crystal & symmetry & case & theory & remark & result & lab value \\
\hline
CuAg$_{3}$SO & R3m, #160 & - & PBE & - & electron effective mass 0.49 electron masses & - \\
In$_{2}$GaAs$_{3}$ & I$\bar{4}$m2, #119 & neutral vacant Ga site, 30-atom host supercell, chemical potentials taken from the elemental phases & PBE+D3(BJ) & doubtful: it includes the strain energy of another functional's geometry & formation energy 2.8 eV & - \\
FeCo$_{2}$Ni & R3m, #160 & - & PBE & - & density of states within about 0.4 eV of the Fermi level 1.129 states/eV per atom; spin polarisation near the Fermi level -54.82 %; largest spin moment on one atom 2.443 μB & - \\
As$_{4}$Se$_{5}$S & - & two-dimensional crystal & PBEsol & doubtful: it includes the strain energy of another functional's geometry & formation energy 0.0 eV per atom & - \\
Ta$_{2}$AsP (0 1 0) surface & Imm2, #44 & t$_{film}$ = 6.8 Å & PBEsol & doubtful & density of states within about 0.2 eV of the Fermi level 0.480 states/eV per atom & - \\
In$_{2}$Si$_{2}$O$_{7}$ & C2/m, #12 & neutral vacant O site (site 2 of 3), 33-atom host supercell, chemical potentials taken from the elemental phases & SevenNet-l3i5+D3(BJ) (machine-learned potential) & - & formation energy 5.4 eV & - \\
Ta4Nb3MoC6 & Pm & - & PBE & - & density of states within about 0.4 eV of the Fermi level 0.316 states/eV per atom & - \\
InAlO3 & C2/m & - & PBEsol & - & volume 12 Å³ per atom & - \\
ZrTiSi$_{2}$ & Pmn2$_{1}$, #31 & - & PET-OMAD-S (machine-learned potential) & - & shear modulus (Hill average) 93.02 GPa; Young's modulus (Hill average) 228.9 GPa & - \\
Sc$_{2}$GaAlO$_{6}$ & R3, #146 & neutral vacant O site (site 2 of 2), 40-atom host supercell, chemical potentials taken from the elemental phases & PBEsol & - & formation energy 5.5 eV & - \\
hexagonal GdCl$_{3}$ (0001) surface & - & t$_{film}$ = 6.1 Å & PBE & - & mean distance to the nearest neighbour 2.724 Å; distance between the film's outermost nuclei 4.590 Å; shortest distance between two atoms 2.664 Å & - \\
Nb$_{2}$CO & P$\bar{6}$m2, #187 & - & PBEsol & - & density of states within about 0.2 eV of the Fermi level 0.128 states/eV per atom & - \\
β1-Cu3Al & Fm-3m & neutral Cu vacancy (next to 4 Al and 4 Cu), 32-atom cell, Al-rich & r2SCAN+D3(BJ)-ATM & - & formation energy 0.6 eV & - \\
Na3YCl6 & R-3 & (11-20) surface, 3.5 Å film & HSE06@PBE & - & electron affinity 2.0 eV & - \\
NbW3Se8 & P-6m2 & I substituting for Se (site 2 of 4), 1 in 24 & rVV10 & - & substitution energy 1.4 eV & - \\
ScIn$_{2}$Cu$_{3}$O$_{6}$ & C2/m, #12 & - & MACE-MPA-0+D3(BJ) (machine-learned potential) & - & transverse speed of sound in a polycrystal 2.417 km/s; elastic Debye temperature 339.5 K & - \\
ZnTe & F-43m & (110) surface, 8.7 Å film & PBE & - & ionization energy 5.2 eV & ionisation energy = 5.76 eV ((110) face) \\
SnPtS$_{4}$ & - & two-dimensional crystal & HSE03 & - & electron affinity 4.6 eV & - \\
rock-salt ZnO & Fm-3m & (110) surface, 7.7 Å film & MACE-MPA-0+D3(BJ) (machine-learned potential) & - & surface energy 1.9 J/m² & - \\
CdSn5O6 & Pmm2 & - & PBE & - & lattice constant a 3.934 Å; lattice constant b 11.54 Å; lattice constant c 4.934 Å & - \\
Ga$_{4}$TeSe$_{3}$ & P3m1, #156 & - & r2SCAN & doubtful: it includes the strain energy of another functional's geometry & formation energy -0.6 eV per atom & - \\
In2Ga2AsP3 & R3m & neutral As vacancy, 32-atom cell & PBE & - & mean outward shift of the defect site's first shell of neighbours -0.198 Å; largest shift of a host atom 0.357 Å & - \\
CoB (0 0 1) surface & Pnma, #62 & t$_{film}$ = 5.8 Å & PBEsol & - & density of states at the Fermi level 0.839 states/eV per atom & - \\
beta-Si$_{3}$N$_{4}$ & - & C replacing N (site 2 of 2), 1 of 16 replaced & PBE & - & calculated widest gap near the Fermi level 3.000 eV; calculated gap between filled and empty levels 0.635 eV & undoped Si3N4 (amorphous): band gap = 5.0 eV (298 K) \\
GeSb$_{2}$S$_{4}$ & R3m, #160 & neutral Ge antisite on the Sb site (site 2 of 2), cell size N$_{atoms}$ = 28 & rev-vdW-DF2 & - & calculated widest gap near the Fermi level 0.297 eV; calculated gap between filled and empty levels 0.000 eV & - \\
HfTi$_{3}$O$_{8}$ & C2/m, #12 & Ga replacing Ti (site 2 of 2), doped with 8.33% gallium & PBEsol & doubtful & net spin moment of the cell 0.261 μB; largest spin moment on one atom 0.013 μB & - \\
La$_{3}$YO$_{6}$ & P3m1, #156 & neutral vacant O site (site 4 of 6), cell size N$_{atoms}$ = 30 & HSE06@PBE & - & calculated widest gap near the Fermi level 3.781 eV; calculated gap between filled and empty levels 1.371 eV & - \\
Ta$_{3}$SnS$_{6}$ & P6$_{3}$/mcm, #193 & - & vdW-DF2 & - & density of states within about 0.4 eV of the Fermi level 0.268 states/eV per atom & - \\
CsRbO$_{2}$ & Imm2, #44 & - & PBE+D3(BJ) & - & hole mass (harmonic mean over directions) 1.986 m_e; energy of mixing from CsO and RbO in the Immm structure 6.540 meV/atom & - \\
2H-WTe$_{2}$ & - & two-dimensional crystal, 1 layer thick & rSCAN & - & electron affinity 3.6 eV & - \\
TiSeTe & P3m1, #156 & two-dimensional crystal, 2 monolayers & PBE+D3(BJ) & - & mean distance to the nearest neighbour 2.609 Å; height between the outermost atoms 9.575 Å; mean spacing of the layers 6.260 Å & - \\
HfSiC$_{2}$ & Cmc2$_{1}$, #36 & neutral vacant Si site, +1.5% biaxial epitaxial strain on (10$\bar{1}$0) (ordered-phase indexing), 32-atom simulation cell & HSE06+D3(BJ)-ATM & doubtful: the cells may differ in a second way, such as a distortion that only some of them made, so their differences needn't come from the stated change & calculated widest gap near the Fermi level 0.530 eV; calculated gap between filled and empty levels 0.530 eV & - \\